Crystal & Space group & System & Method & Result & experimental value \\
\hline
L10 FeNi & - & (110) surface plane, t$_{film}$ = 8.7 Å & AM05 & density of states within about 0.2 eV of the Fermi level 0.876 states/eV per atom; spin polarisation near the Fermi level -56.40 %; largest spin moment on one atom 2.925 μB & - \\
trigonal Ir$_{3}$Ni$_{2}$PtCu$_{3}$ & P31m & - & PBE & calculated band gap 0.0 eV & - \\
tetragonal Si$_{3}$CGe$_{2}$ & I$\bar{4}$m2 & neutral V$_{\mathrm{C}}$ defect, calculated in a cell of 30 atoms & PBE & density of states within about 0.4 eV of the Fermi level 0.198 states/eV per atom & - \\
hexagonal Y$_{2}$O$_{2}$S & - & (11$\bar{2}$0) surface plane, t$_{film}$ = 5.6 Å & LDA & calculated band gap 2.0 eV & bulk Y2O2S (P-3m1): band gap = 4.8 eV \\